* MoFe3Nb2 [#166]: HSE06 density of states N(E) averaged over approximately EF ± 0.2 eV 0.776 states/eV per atom
* In2CuAu3 [#156]: GGA-PBEsol V/N 18.1 Å^3/atom
* Ti3GeO [Pm-3m], on the lattice of Ti3PbO: HSE06 calculated electronic band gap 0.00 eV
* Mg3LiKO4 [#8]: MACE-MPA-0+D3(BJ) (machine-learned potential) Voigt–Reuss–Hill shear modulus 41.55 GPa, VRH Young's modulus 104.6 GPa, polycrystalline Poisson's ratio ν (Hill average) 0.259, longitudinal wave velocity of the polycrystalline aggregate 6.805 km s⁻¹, aggregate shear-wave velocity VS 3.883 km s⁻¹, elastic Debye temperature θD 557.3 K
* Cu2In3Bi2 [C2/m]: r²SCAN+SOC density of states N(E) averaged over approximately EF ± 0.2 eV 0.351 states/eV per atom
* half-Heusler PbAuDy: MACE-MPA-0 (machine-learned potential) formation enthalpy -0.69 eV atom⁻¹
* Pd2Cu7 [#162]: EAM (force field) V/N 12.6 Å^3/atom
* MgAu3 [#139], +2% [001] uniaxial strain: MACE-MPA-0 (machine-learned potential) strain energy per atom 1.267 meV atom⁻¹, uniaxial normal stress (compression negative) 1.175 GPa
* Ba3Ag2Bi4 [C2/m]: SCAN+rVV10 density of states N(E) averaged over approximately EF ± 0.2 eV 0.197 states/eV per atom
* ScLaMg6 [#123]: HSE06 calculated electronic band gap 0.00 eV
* ordered LuP0.25As0.25Sb0.5 [#10]: HSE06 (remark: doubtful: it includes the strain energy of another functional's geometry) formation enthalpy -1.44 eV atom⁻¹
* RuTa2 [#12], -1.2% [100] uniaxial strain: GGA-PBEsol V/N 16.2 Å^3/atom
* WMgN2 [#194]: MS2 (remark: doubtful) me* 0.65 m0
* GaU [#65], initial space group Cmmm: LDA (VWN) (remark: doubtful) magnetic moment 0.00 μB per atom
* C4H12Br6O4Ta2 [#2]: r²SCAN+D3(BJ)-ATM V/N 14.8 Å^3/atom; vs observed: volume 14.38 Å³/atom (100 K, diffraction)
* ordered Cd0.25Hg0.75S [#160], uniaxial strain ∥ [11-20]: +2.4%, transverse dimensions constant: HSE06 calculated electronic band gap 0.63 eV
* ordered PbHgS0.5Se1.5 [#156]: GGA-PBEsol formation enthalpy -0.21 eV atom⁻¹
* CdRuBa2O6 [#225]: HSE06 formation enthalpy -1.72 eV atom⁻¹
* W8Ta2Hf [#12], uniaxial strain ∥ [001]: +1.5%, transverse dimensions constant: r²SCAN calculated electronic band gap 0.00 eV
* C6H12 [#14], 3 GPa: r²SCAN+D3(BJ) V/N 6.2 Å^3/atom; vs observed: C6H12 (P21/c) at ambient pressure: volume 8.02 Å³/atom (110 K, diffraction)
* Zn2Hg2SnS5 [#20]: GGA-PBEsol formation enthalpy -0.38 eV atom⁻¹
* ordered Al2Se2Te0.5S0.5 [#25], biaxial ε∥ = -3%, (100) plane: HSE06 calculated lowest direct bandgap 3.161 eV
* InAl2P2As [Imm2]: r²SCAN calculated lowest direct bandgap 1.856 eV
* In2K3Br5 [#139], -3.6% (100) biaxial strain, out-of-plane dimension fixed: PET-OMat-S (machine-learned potential) strain energy per atom 11.70 meV atom⁻¹, average in-plane stress (σxx + σyy)/2 (tensile > 0) -1.486 GPa
* Mg3CdSn2Se6 [P4mm]: r²SCAN+rVV10 V/N 27.7 Å^3/atom
* AuW3 [#223]: HISS calculated electronic band gap 0.00 eV
* Ti4MgCaO10 [#38]: GGA-PBEsol V/N 13.8 Å^3/atom
* Pt2Pd3Fe3 [#47]: SevenNet-0 (machine-learned potential) V/N 14.2 Å^3/atom
* Hg3Zn4Te7 [Cm]: SevenNet-l3i5 (machine-learned potential) (remark: without LO-TO splitting) highest-frequency Γ mode without LO–TO splitting 170 1/cm
* dolomite-type Mg0.5Cd0.5CO3: LDA (remark: doubtful: it includes the strain energy of another functional's geometry) formation enthalpy -1.98 eV atom⁻¹
* VTa2HfC3 [#160], +2% (0001) biaxial strain, out-of-plane dimension fixed: GGA-PBEsol density of states N(E) averaged over approximately EF ± 0.2 eV 0.756 states/eV per atom, strain energy per atom 14.95 meV atom⁻¹, average in-plane stress (σxx + σyy)/2 (tensile > 0) 9.806 GPa
* Cu5Ni6Co [#71]: TM magnetic moment 0.37 μB per atom